First-principles data

PBE0@PBE run on Na₂ClF (#123) finished: theoretical smallest valence-to-conduction band gap at the same k-point = 7.937 eV
HSEsol run on Cd₅Se₂Te₃ (#119) finished: theoretical smallest valence-to-conduction band gap at the same k-point = 1.276 eV
HSE06@PBE run on Ge₃Si₃N₈ (#174), +2% biaxial strain in the (0001) plane finished: theoretical smallest valence-to-conduction band gap at the same k-point = 4.263 eV
rev-vdW-DF2 run on SnGeSeTe, sheet, +1.6% uniaxial strain along a shortest lattice vector, other dimensions held finished: theoretical smallest valence-to-conduction band gap at the same k-point = 0.774 eV
HSE06@PBE run on W₃MoSe₈ (#25), +1.2% uniaxial strain along [010] finished: theoretical smallest valence-to-conduction band gap at the same k-point = 1.502 eV
GW (G0W0@PBE) run on SnSi₅C₆ (#8), -3% biaxial strain in the (001) plane finished: theoretical smallest valence-to-conduction band gap at the same k-point = 2.321 eV
HSE03 run on Sc4GaN5 (C2/m) finished: theoretical smallest valence-to-conduction band gap at the same k-point = 2.160 eV
WC run on tetragonal BaTiO3 (P4mm) finished: theoretical smallest valence-to-conduction band gap at the same k-point = 2.333 eV [experiment: smallest direct gap 3.05 eV (tetragonal, single crystal, 298 K, from k^2 extrapolation, optical absorption edge)]
DFT-PBEsol run on quartz (SiO₂) (#152) finished: theoretical smallest valence-to-conduction band gap at the same k-point = 5.742 eV [experiment: SiO2 (P42/mnm): optical gap 8.75 eV (single crystal, 290 K, optical absorption threshold)]
DFT-HSE06 run on Ba2ZrTiO6 (Amm2), +3% biaxial strain in the (001) plane finished: theoretical smallest valence-to-conduction band gap at the same k-point = 4.508 eV
DFT-r2SCAN run on Li₂CdSiTe₄ (#82), +2.25% shear strain between [100] and [001] finished: theoretical smallest valence-to-conduction band gap at the same k-point = 2.104 eV
DFT-HSE06 run on LiAlS₂ (#156), +1.5% biaxial strain in the (0001) plane finished: theoretical smallest valence-to-conduction band gap at the same k-point = 2.542 eV
PBE0 run on Ca₂TiSnO₆ (#123), on the lattice of Sr2TiSnO6 finished: theoretical smallest valence-to-conduction band gap at the same k-point = 4.638 eV
HSE06@PBE run on ZnCd₃S₄ (#8), +3% uniaxial strain along [001], other dimensions held finished: theoretical smallest valence-to-conduction band gap at the same k-point = 2.174 eV
PBEsol+U run on Li2TaNbO6 (R3) finished: theoretical smallest valence-to-conduction band gap at the same k-point = 3.509 eV
GW (G0W0@LDA) run on Mg₃SSe₂ (#156) finished: theoretical smallest valence-to-conduction band gap at the same k-point = 3.708 eV